{"formula": "gamma-Si₂GeN₄", "xc": "GGA-PBEsol", "remark": "doubtful", "formation energy [eV/atom]": -0.82}
{"formula": "Bi₃SbTe₆", "sg": "Cm, #8", "xc": "PET-MAD-S 1.6+D3(BJ) (machine-learned potential)", "formation energy [eV/atom]": -0.26}
{"formula": "In4Ga2ScAlN8", "sg": "C2", "xc": "r2SCAN+D3(BJ)", "formation energy [eV/atom]": -0.65}
{"formula": "ordered Hf₀.₆Zr₀.₄S₂", "sg": "C2/m, #12", "xc": "r2SCAN+D3(BJ)", "formation energy [eV/atom]": -1.88}
{"formula": "ordered ZnSn₀.₂₅Ge₀.₂₅Si₀.₅N₂", "sg": "P1, #1", "xc": "LDA", "remark": "doubtful: it includes the strain energy of another functional's geometry", "formation energy [eV/atom]": -0.69}
{"formula": "Hg₂OI", "sg": "C2/c, #15", "case": "isolated sheet, number of layers: 1", "xc": "vdW-DF-cx", "remark": "doubtful: it includes the strain energy of another functional's geometry", "formation energy [eV/atom]": -0.22}
{"formula": "Pb2TiSnO6", "sg": "Fm-3m", "xc": "MACE-MPA-0 (machine-learned potential)", "formation energy [eV/atom]": -1.98}
{"formula": "CeCo2Si2", "sg": "I4/mmm", "xc": "GGA-PBEsol", "formation energy [eV/atom]": -0.80}
{"formula": "Ga₃Os", "sg": "P4₂/mnm, #136", "xc": "GGA-PBEsol", "formation energy [eV/atom]": -0.26, "experiment": "formation enthalpy -110 kJ/mol (298 K, direct synthesis calorimetry)"}
{"formula": "SnMgS₂", "sg": "P4/mmm, #123", "xc": "GGA-PBE", "formation energy [eV/atom]": -0.80}
{"formula": "SnRh₂", "sg": "Pnma, #62", "xc": "GGA-PBEsol", "formation energy [eV/atom]": -0.38}
{"formula": "gamma-InSe", "sg": "R3m, #160", "xc": "PET-OMat-S (machine-learned potential)", "remark": "doubtful: it includes the strain energy of another functional's geometry", "formation energy [eV/atom]": -0.51, "experiment": "formation enthalpy -118 kJ/mol (at 298 K)"}
{"formula": "SnSiO4", "sg": "I41md", "xc": "r²SCAN", "formation energy [eV/atom]": -2.24}
{"formula": "Ga4Te3S", "sg": "Cm", "xc": "LDA", "formation energy [eV/atom]": -0.38}
{"formula": "Ga₃In₃S₂Se₄", "sg": "Cm, #8", "xc": "PBE+D3", "remark": "doubtful: it includes the strain energy of another functional's geometry", "formation energy [eV/atom]": -0.61}
{"formula": "Al6Ga2Te3Se5", "sg": "Pm", "xc": "PBE+D3(BJ)", "formation energy [eV/atom]": -0.48}
{"formula": "ordered Hf₀.₇₅Zr₀.₂₅Se₂", "sg": "C2/m, #12", "case": "isolated sheet, number of layers: 1", "xc": "LDA", "remark": "doubtful: it includes the strain energy of another functional's geometry", "formation energy [eV/atom]": -1.27}
{"formula": "WNbTe₄", "sg": "Cm, #8", "case": "isolated sheet, number of layers: 1", "xc": "r²SCAN", "remark": "doubtful: it includes the strain energy of another functional's geometry", "formation energy [eV/atom]": -0.26}
{"formula": "Na₄TeSeO₆", "sg": "P3, #143", "xc": "r²SCAN", "remark": "doubtful: it includes the strain energy of another functional's geometry", "formation energy [eV/atom]": -1.59}
{"formula": "MnP-type IrSi", "sg": "Pnma, #62", "xc": "GGA-PBE", "remark": "doubtful: it includes the strain energy of another functional's geometry", "formation energy [eV/atom]": -0.67, "experiment": "formation enthalpy -133.89 kJ/mol"}
{"formula": "rutile WO₂", "sg": "P4₂/mnm, #136", "xc": "GGA-PBEsol", "formation energy [eV/atom]": -1.97, "experiment": "WO2 (P21/c): formation enthalpy -587 kJ/mol"}
{"formula": "RuCo₃", "sg": "Pm3̄m, #221", "xc": "PET-OMat-S (machine-learned potential)", "formation energy [eV/atom]": 0.17}
{"formula": "As₃P", "sg": "Cm, #8", "xc": "PBE+D3(BJ)", "formation energy [eV/atom]": 0.06}
{"formula": "Sb4Se3S3", "case": "sheet", "xc": "GGA-PBE", "remark": "doubtful: it includes the strain energy of another functional's geometry", "formation energy [eV/atom]": -0.18}
{"formula": "ordered W₀.₅Mo₀.₅S₀.₅Te₁.₅", "sg": "C2/m, #12", "case": "isolated sheet, number of layers: 1", "xc": "r²SCAN", "remark": "doubtful: it includes the strain energy of another functional's geometry", "formation energy [eV/atom]": -0.32}
{"formula": "W2MoS6", "sg": "Cm", "case": "sheet, 1 layer", "xc": "GGA-PBE", "remark": "doubtful: it includes the strain energy of another functional's geometry", "formation energy [eV/atom]": -0.86}
{"formula": "Sn2Si3Ge5", "sg": "Cm", "xc": "GGA-PBEsol", "remark": "doubtful: it includes the strain energy of another functional's geometry", "formation energy [eV/atom]": 0.06}
{"formula": "VTi₂CN₂", "sg": "P3m1, #156", "xc": "GGA-PBEsol", "formation energy [eV/atom]": -1.42}
{"formula": "vacancy-ordered double perovskite ZrRb₂Cl₆", "xc": "r²SCAN", "formation energy [eV/atom]": -2.29}
{"formula": "Ga₂Li₃", "sg": "R3̄m, #166", "xc": "LDA", "remark": "doubtful: it includes the strain energy of another functional's geometry", "formation energy [eV/atom]": -0.37}
{"formula": "ZnCd₂SeTe₂", "sg": "Imm2, #44", "xc": "r²SCAN", "formation energy [eV/atom]": -0.61}
{"formula": "In₂Al₂Sb₃N", "sg": "Cmm2, #35", "xc": "LDA", "formation energy [eV/atom]": -0.09}